How well do first-principles methods describe K2CdP2O7 (C2/c)?

### Volume
| source | value | notes |
|---|---|---|
| r2SCAN | 13.86 Å³/atom | calculated |
| experiment | 13.78 Å³/atom | diffraction |